Computed values

- SrMoF<sub>6</sub> (P312, No. 149), (11-20) plane strained biaxially by +1.6%, remaining dimensions unchanged: HSE06 hybrid DFT (remark: doubtful: the cells may differ in a second way, such as a distortion that only some of them made, so their differences needn't come from the stated change) energy relative to the unstrained cell 1.619 meV/atom, mean in-plane stress, positive in tension 1.193 GPa
- Lu2C3N6 (R32): r2SCAN meta-GGA volume 15.2 Å³/atom [measured: volume 15.16 Å³/atom (293 K, diffraction)]